Calculated properties

According to DFT-PBEsol, Zn2Sc (space group P63/mmc, hexagonal) has a bulk modulus B of 93 GPa.
According to DFT (r2SCAN), TiPdPb (space group P-4m2) has a bulk modulus B of 117 GPa.
According to DFT (r2SCAN), PdTi4B6 (space group P-6m2, hexagonal) has a bulk modulus B of 224 GPa.
At the DFT-PBEsol level, Rh2BaGe2 (space group I4/mmm, tetragonal) shows a bulk modulus B of 74 GPa.
According to r2SCAN+D4, HfSi2As2S2 (space group P-3m1, trigonal) has a bulk modulus B of 35 GPa.
According to DFT (r2SCAN), Al2SeO6 (space group P42/mnm, tetragonal) has a bulk modulus B of 232 GPa.
According to DFT (r2SCAN), Fe9Sc2Ho (space group R-3m, rhombohedral) has a bulk modulus B of 118 GPa.
According to DFT (r2SCAN), KGeNbO5 (space group Pna21, orthorhombic) has a bulk modulus B of 64 GPa.
At the DFT (r2SCAN) level, YTe (space group Cmcm) shows a bulk modulus B of 58 GPa. As measured, YTe (Fm-3m) has a bulk modulus of 67 GPa (powder, high-pressure energy-dispersive XRD).
According to DFT (r2SCAN), AlTi2N MAX phase has a bulk modulus B of 168 GPa. When AlTi2N (P63/mmc) is measured, the bulk modulus is 169 GPa (powder, synchrotron X-ray diffraction in a diamond anvil cell to about 50 GPa).
According to DFT (r2SCAN), GaScZnS4 (space group I-4, tetragonal) has a bulk modulus B of 43 GPa.
According to DFT (r2SCAN), Zr5Ti2N6H2 (space group R-3m) has a bulk modulus B of 240 GPa.
According to r2SCAN+rVV10, SnGa4Te9 (space group P4, tetragonal) has a bulk modulus B of 24 GPa.
At the vdW-DF-cx level, SnPb5Te6 (space group P-3m1, trigonal) shows a bulk modulus B of 44 GPa.
At the DFT (r2SCAN) level, SnICl (space group P3m1, trigonal) shows a bulk modulus B of 10 GPa.
According to r2SCAN+rVV10, ZnCdSb4 (space group P212121, orthorhombic) has a bulk modulus B of 43 GPa.
According to r2SCAN+rVV10, Al3Y3La3LiTe2Se12 (space group P3, trigonal) has a bulk modulus B of 50 GPa.
At the r2SCAN+U level, Rb2Ni3SbO8 (space group P-1) shows a bulk modulus B of 78 GPa.
According to DFT (r2SCAN), Ba3KPOTe (space group I4mm, tetragonal) has a bulk modulus B of 31 GPa.
According to DFT (r2SCAN), AlSI (space group P213, cubic) has a bulk modulus B of 8 GPa.
At the DFT (r2SCAN) level, AlSi4As (space group Pmn21, orthorhombic) shows a bulk modulus B of 88 GPa.
At the DFT (r2SCAN) level, CrB2 (space group P63/mmc) shows a bulk modulus B of 287 GPa. Experiment gives CrB2 (P6/mmm) a bulk modulus of 228 GPa.
According to DFT (r2SCAN), Cu3Be (space group P4/mmm) has a bulk modulus B of 160 GPa.
According to r2SCAN+rVV10, BiLiTe2 (space group Fdd2, orthorhombic) has a bulk modulus B of 30 GPa.
At the DFT-PBEsol level, In6Hg3P5S4 (space group I-4m2, tetragonal) shows a bulk modulus B of 60 GPa.
At the r2SCAN+rVV10 level, NOBF4 (space group Pnma, orthorhombic) shows a bulk modulus B of 25 GPa.
At the DFT (r2SCAN) level, ScAlO3 perovskite (space group Pnma) shows a bulk modulus B of 229 GPa. In experiments on ScAlO3 (Pnma), the bulk modulus is 232 GPa (orthorhombic perovskite, 298 K).
According to DFT (r2SCAN), TaPt2 (space group Cmcm) has a bulk modulus B of 265 GPa.
According to r2SCAN+rVV10, AgTe (space group Fm-3m, cubic) has a bulk modulus B of 72 GPa.
At the DFT (r2SCAN) level, α-SnSe (space group Pnma, orthorhombic) shows a bulk modulus B of 25 GPa. In experiments on it, the bulk modulus is 39.8 GPa (GeS-type orthorhombic (Phase I), powder, 300 K, EOS fit to synchrotron XRD P-V data).
According to r2SCAN+U, MoO3 (space group Pbcm) has a bulk modulus B of 33 GPa.
At the r2SCAN+U level, LiNiCr(PO4)2 (space group Cm) shows a bulk modulus B of 130 GPa.